DFT results

- Co3Rh5 (P4/mmm), on the lattice of Co3Pd5: TASK magnetic moment 1.4 μ_B/atom
- L21 ScCo2Sn: HSE12s magnetic moment 0.8 μ_B/atom [experimental value: saturation moment per atom 0.255 μB (at 4.2 or 5 K)]
- K2MnS2 (Ibam), +0.75% uniaxial strain along [100]: r²SCAN magnetic moment 1.0 μ_B/atom
- RbPrSe2 (R-3m), +0.8% biaxial strain in the (10-10) plane: PBEsol magnetic moment 0.5 μ_B/atom
- IrCo2NiGa4 (R-3m): LDA magnetic moment 0.2 μ_B/atom
- TiCoPtZn (I-4m2): OFR2 magnetic moment 0.0 μ_B/atom
- Sr2RuRhO6 (R-3): r²SCAN magnetic moment 0.3 μ_B/atom
- NdMgPO (R-3m), +1.6% biaxial strain in the (11-20) plane: PBEsol magnetic moment 0.8 μ_B/atom
- SrPdFeAl5 (Imm2): r2SCAN+rVV10 magnetic moment 0.3 μ_B/atom
- CuTiO3 (copper titanate) (P-1): sX-LDA magnetic moment 0.0 μ_B/atom
- Fe3Pd3Mn2 (Pmmm), -0.8% biaxial strain in the (001) plane: PBEsol (remark: not the ground state) magnetic moment 2.1 μ_B/atom
- FeSn2 (iron distannide) (Fddd), spins ferromagnetic: r²SCAN magnetic moment 0.7 μ_B/atom
- Fe2BiSbO8 (Immm): r²SCAN magnetic moment 0.0 μ_B/atom
- Co4Au (I4/m), spins alternating (001) planes: HSE06 magnetic moment 0.0 μ_B/atom
- Cs2KTiF6 (Fm-3m), -0.75% biaxial strain in the (111) plane: r²SCAN magnetic moment 0.1 μ_B/atom
- TiMnIrPt (Pmmm), on the lattice of TiMnCoPt: PBEsol magnetic moment 0.5 μ_B/atom
- CsNpCuS3 (Cmcm), +3% uniaxial strain along [010]: r²SCAN magnetic moment 0.5 μ_B/atom
- L12 CoPt3, +2% biaxial strain in the (110) plane: vdW-DF-cx magnetic moment 0.7 μ_B/atom [experimental value: unstrained Co0.25Pt0.75 (Pm-3m): saturation moment per atom 0.7 μB]
- BaInVF6 (P3m1), spins 120° spiral: HSE06 magnetic moment 0.0 μ_B/atom
- NiWO4 (P2/c): PBEsol+SOC magnetic moment 0.3 μ_B/atom
- GaMnIr2 (P4/mmm): v2-sregTM magnetic moment 1.0 μ_B/atom
- Mn2Fe3Co2 (Cm): PBEsol magnetic moment 1.7 μ_B/atom
- VMnFe4 (F-43m): PBEsol (remark: doubtful) magnetic moment 1.5 μ_B/atom
- Ti3MoCo4 (R-3m): r²SCAN magnetic moment 0.7 μ_B/atom
- CoAuAl (F-43m): LDA (remark: not the ground state) magnetic moment 0.5 μ_B/atom
- CoGa2SSe3 (P1): HSE06 (remark: not the ground state) magnetic moment 0.4 μ_B/atom
- Ba2NiO4 (Fd-3m): optB88-vdW magnetic moment 0.6 μ_B/atom
- Fe3Pt4Cu (P4/mmm): PBEsol magnetic moment 1.2 μ_B/atom
- MnSnPb (Ima2): r²SCAN magnetic moment 1.1 μ_B/atom
- ScMnSi (Pnma), on the lattice of ScMnGe: MVS magnetic moment 0.0 μ_B/atom
- Ti3CrN2 (Imma): PBEsol magnetic moment 0.1 μ_B/atom
- MnAu4CuGa2 (P4/mmm), on the lattice of MnRh4CuGa2: LDA magnetic moment 0.4 μ_B/atom